Simulation summary

DFT-r2SCAN gives Ti2YLaO5S2 (P4/nmm, #129) a static dielectric constant of 64. a device simulation on DFT inputs predicts that SnGaLaSrO6 (P2_1, #4) (wavelength: 248, thickness: 2000, diameter: 50, bias: 3, gap: HSE06, bands: semilocal, hole mobility: 10.6, shift: 0.28) (remark: with an input set by hand) has a hole drift mobility in the photodiode of 10.6 cm²/(V s). DFT-r2SCAN predicts that RhRuZrY4N (I4mm, #107) has a ρ of 6.70 g/cm³, an E_compound − E_competing phases of 179 meV/atom, an E_coh of 5.59 eV/atom and a DOS(E_F) of 0.44 per eV per atom. DFT-r2SCAN predicts that the platinum gallium germanide Pt2Ga2Ge (P-3m1, #164) has a ρ of 11.93 g/cm³, an E_compound − E_competing phases of 130 meV/atom, an E_coh of 4.63 eV/atom and a DOS(E_F) of 0.35 per eV per atom. DFT-r2SCAN predicts that La4LuPb3Ge (C2/m) has a mean atomic volume of 32 Å³/atom. DFT-r2SCAN predicts that the aluminum zirconium nitride AlZr6N8 (Fm-3m, #225) has an E_form of -1.8 eV/atom. DFT-r2SCAN gives the Tl-Pb-Bi compound Tl4PbBi3 (P4/mmm, #123) a ρ of 10.91 g/cm³, an E_compound − E_competing phases of 51 meV/atom, an E_coh of 2.23 eV/atom and a DOS(E_F) of 0.46 per eV per atom. DFT-HSE06 gives SrZnO2 (Pnma) a calculated energy band gap of 3.8 eV. Experiment gives SrZnO2 (Pnma) a band gap of 3.95 eV (nanostructure, optical absorption edge). DFT-r2SCAN gives the Zr-Ti-Re compound Zr4Ti4Re (R3, #146) a ρ of 7.00 g/cm³, an E_compound − E_competing phases of 74 meV/atom, an E_coh of 5.50 eV/atom and a DOS(E_F) of 1.06 per eV per atom. DFT-r2SCAN gives the cesium tin phosphide Cs5SnP3 (P2_1/c, #14) a net spin moment of 0.0 μB per atom. DFT-r2SCAN predicts that orthorhombic-I ZrO2 (Pbca) has an elastic shear modulus of 95 GPa and a Young's modulus of 247 GPa. As measured, ZrO2 (monoclinic, P21/c) has a shear modulus of 96 GPa (polycrystal, 298 K). As measured, ZrO2 (phase not stated) has a Young's modulus of 190 GPa (298 K). r2SCAN+rVV10 predicts that the platinum tin sulfide Pt2SnS6 (P3m1, #156) has a ρ of 6.33 g/cm³ and an E_coh of 4.26 eV/atom.